Simulation summary

wurtzite MgSe in P6<sub>3</sub>mc, No. 186 by DFT-r2SCAN -> modulus of rigidity (Hill average) 17.60 GPa, Hill Young's modulus E<sub>H</sub> 47.30 GPa, elastic tensor component C<sub>11</sub> 75.93 GPa, elastic tensor component C<sub>12</sub> 41.84 GPa, elastic tensor component C<sub>13</sub> 35.17 GPa
CaY in Pm-3m, No. 221 by DFT-PBE -> density of states within about 0.2 eV of the Fermi energy 1.693 states/eV per atom, mean carrier speed at the Fermi energy 2.285 10⁵ m/s
NaLaSn<sub>2</sub>O<sub>6</sub> in I-42m, No. 121 by BLYP -> volume 14.1 Å³ per atom
MoN in P6<sub>3</sub>/mmc, No. 194 by DFT-r2SCAN (remark: doubtful: it includes the strain energy of another functional's geometry) -> relative total energy (P63mc phase taken as zero) 6.56 meV/atom
LiFeMnO<sub>4</sub> in Imma, No. 74 by DFT-r2SCAN -> density of states within about 0.4 eV of the Fermi energy 0.187 states/eV per atom, spin polarization ratio near the Fermi energy -11.38 %, largest atomic spin magnetic moment 4.038 μ_B
InGa<sub>2</sub>P<sub>3</sub> in I-4m2, No. 119, uniaxial strain ε = -1.2% along [100] by HSE06@PBE -> computed energy band gap 1.93 eV
KYTiO<sub>4</sub> in P4/nmm, No. 129 by DFT-PBEsol -> computed energy band gap 2.19 eV
Na<sub>6</sub>Cl<sub>5</sub>Br in Cmmm, No. 65, biaxial ε<sub>∥</sub> = -1.5%, (010) plane by DFT (LDA) -> CBM effective mass 0.37 m_e
BaAl<sub>2</sub>TiO<sub>6</sub> in R32, No. 155 by DFT-PBEsol -> density 5.175 g cm⁻³, average nearest-neighbour interatomic distance 1.923 angstrom, unit cell dimension a 5.287 angstrom, unit cell dimension c 13.32 angstrom, mean Ti-site bond distance (CN = 3) 1.896 angstrom
GeTe in F-43m, No. 216 by MACE-MPA-0 (machine-learned potential) (remark: doubtful: it includes the strain energy of another functional's geometry) -> formation energy 0.14 eV per atom; vs experimental value: GeTe (R3m): formation enthalpy = -49.5 kJ/mol (powder, 298 K)
VO<sub>2</sub> in Fm-3m, No. 225 by DFT-PBE -> density 5.096 g cm⁻³, average nearest-neighbour interatomic distance 2.063 angstrom, unit cell dimension a 4.764 angstrom, mean V-site bond distance (CN = 8) 2.063 angstrom; vs experimental value: VO2 (P21/c): density = 4.65 g/cm³ (specific gravity)
ScVMo2 in P2/m, +1.5% biaxial strain in the (010) plane by PET-MAD-S 1.6 (machine-learned potential) -> strain energy per atom 4.272 meV/atom, average in-plane normal stress (+ tensile, − compressive) 2.731 GPa
Hg<sub>4</sub>ZnSe<sub>5</sub> in R3m, No. 160, uniaxial strain ε = -1% along [0001] by DFT-PBE -> strain energy per atom 0.547 meV/atom, σ<sub>uniaxial</sub> (tensile > 0) -0.590 GPa
Mg14AlSb in P-6m2, -3.6% biaxial strain in the (10-10) plane, other dimensions held by BLYP (remark: doubtful) -> density of states within about 0.4 eV of the Fermi energy 0.365 states/eV per atom, strain energy per atom 17.16 meV/atom
SrGaGeH in P3m1, -1% biaxial strain in the (10-10) plane by DFT-r2SCAN -> volume 19.0 Å³ per atom
Hf<sub>3</sub>Nb<sub>3</sub>Al<sub>2</sub>C<sub>4</sub> in P-3m1, No. 164, uniaxial strain ε = -0.75% along [0001] by DFT-PBE -> unit cell dimension a 3.219 angstrom, unit cell dimension c 19.23 angstrom, density 8.814 g cm⁻³, average nearest-neighbour interatomic distance 2.333 angstrom, d<sub>min</sub>(Nb–first shell) 2.185 angstrom, longest Nb–X distance (X = first-shell neighbor) 2.272 angstrom